Simulation summary

According to DFT-HSE06, Sr$_{2}$Hf$_{3}$O$_{8}$ in C2/m has a calculated smallest direct gap of 6.154 eV. At the B1WC level, AgC$_{2}$N$_{3}$ in Pnma (uniaxial ε_[001] = -3%, ε$_{⊥}$ = 0) shows a calculated smallest direct gap of 5.042 eV. According to evGW0@r2SCAN, Mg$_{3}$InAlS$_{6}$ in R3m has a calculated smallest direct gap of 2.043 eV. According to DFT-HSE06, BaCa4O5 in C2/m (on the lattice of BaSr4O5) has a calculated smallest direct gap of 4.582 eV. According to mBJ, SnGe$_{6}$Si in I-4 ((001)-plane biaxial strain: +3%, cell clamped out of plane) has a calculated smallest direct gap of 0.226 eV. According to HISS, SrCF in C2/m has a calculated smallest direct gap of 5.875 eV. At the DFT-HSE06 level, YAgHfS$_{4}$ in Imma shows a calculated smallest direct gap of 1.653 eV. According to DFT-r2SCAN, Al$_{3}$P$_{2}$As in P3m1 (biaxial ε$_{∥}$ = +2.25%, (0001) plane) has a calculated smallest direct gap of 2.606 eV. According to DD-PBE0, B$_{2}$Cl$_{3}$I$_{3}$ in P-6 (pressurized to 1 GPa) has a calculated smallest direct gap of 4.929 eV. According to HSEsol, Y$_{2}$S$_{2}$Se in Immm has a calculated smallest direct gap of 3.085 eV. At the DFT-HSE06 level, Ba$_{5}$Se$_{4}$Te in Immm shows a calculated smallest direct gap of 2.574 eV. At the DFT-r2SCAN level, Rb4AuCl3 in Pm-3m (on the lattice of K4AuCl3) shows a calculated smallest direct gap of 3.848 eV. According to LDA (VWN), Ge$_{4}$SnTe$_{5}$ in R-3m has a calculated smallest direct gap of 0.243 eV. At the DFT-r2SCAN level, GaNbO$_{4}$ in C2/m (biaxial ε$_{∥}$ = -1.5%, (001) plane) shows a calculated smallest direct gap of 4.394 eV. At the DFT-PBEsol level, In$_{6}$WO$_{12}$ in R-3 (biaxial ε$_{∥}$ = -3%, (0001) plane) shows a calculated smallest direct gap of 2.174 eV. At the PBE0 level, Mg$_{2}$Hg$_{4}$STe$_{5}$ in P3m1 shows a calculated smallest direct gap of 0.453 eV. At the DFT-HSE06 level, Cu$_{2}$ZrSTe$_{2}$ in C2/m shows a calculated smallest direct gap of 1.028 eV. Experiment gives GaP0.6As0.4 (alloy, F-43m) a smallest direct gap of 2.16 eV (polycrystal, 1e+17 carriers per cm³, 300 K, electroreflectance). At the DD-RSH-CAM level, Ga$_{5}$P$_{3}$As$_{2}$ in C2 shows a calculated smallest direct gap of 2.257 eV. In the lab, AlSb (F-43m) shows a smallest direct gap of 2.22 eV (single crystal, 300 K, p-type, electroreflectance). At the DFT (LDA) level, zinc-blende AlSb (pressurized to 1 GPa) shows a calculated smallest direct gap of 1.382 eV. When LaLuO3 (perovskite, Pnma) is measured, the optical gap is 5.6 eV. At the DD-RSH-CAM level, LaLuO3 in R-3 shows a calculated smallest direct gap of 7.132 eV. According to DFT-HSE06, Mg$_{2}$GaBiO$_{6}$ in R3 has a calculated smallest direct gap of 3.001 eV. At the DFT-r2SCAN level, CuGaSnTe$_{4}$ in I-4 (lattice parameters set to CuAlSnTe$_{4}$ values) shows a calculated smallest direct gap of 0.621 eV. At the evGW@r2SCAN level, Cu2CdGeSe3Te in Cm shows a calculated smallest direct gap of 0.291 eV. According to r2SCAN+rVV10+SOC, Ga$_{2}$AlBP$_{4}$ in P3m1 (biaxial ε$_{∥}$ = -1.5%, (10-10) plane) has a calculated smallest direct gap of 0.805 eV. At the GW (G0W0 from r2SCAN) level, Ca$_{3}$Al$_{2}$O$_{6}$ in I4/mmm (pressurized to 6 GPa) shows a calculated smallest direct gap of 4.960 eV. At the GW (G0W0 from r2SCAN) level, NaIn2GaBr4 in P2/m (on the lattice of NaIn2GaI4) shows a calculated smallest direct gap of 3.529 eV. At the SCAN+rVV10 level, HgZnTe$_{2}$ in R3m (remark: doubtful: the gap is so narrow that the bands may be crossed or inverted) shows a calculated smallest direct gap of 0.071 eV. In the lab, In0.75Ga0.25P (P63mc) shows a band gap of 1.6 eV (nanostructure, 10 K, photoluminescence assigned to band-to-band emission). According to r2SCANh, In3GaP4 in Amm2 has a calculated smallest direct gap of 1.494 eV. According to DFT-PBEsol, Mg$_{3}$ZnSeTe$_{3}$ in Cm has a calculated smallest direct gap of 1.551 eV. As measured, Al0.2Ga0.8Sb (alloy, F-43m) has a band gap of 0.94 eV (300 K, cast ingot, p-type 8.6e17 to 2.8e18 cm-3, optical). At the DFT-HSE06 level, Ga$_{4}$AlSb$_{5}$ in I-4m2 shows a calculated smallest direct gap of 0.937 eV. According to DFT-PBEsol, PbBi$_{2}$SnO$_{6}$ in R3 has a calculated smallest direct gap of 2.377 eV. Experiment gives GeO2 (rutile, P42/mnm) a band gap of 4.68 eV. At the DFT (LDA) level, GeO$_{2}$ in Cc shows a calculated smallest direct gap of 3.526 eV.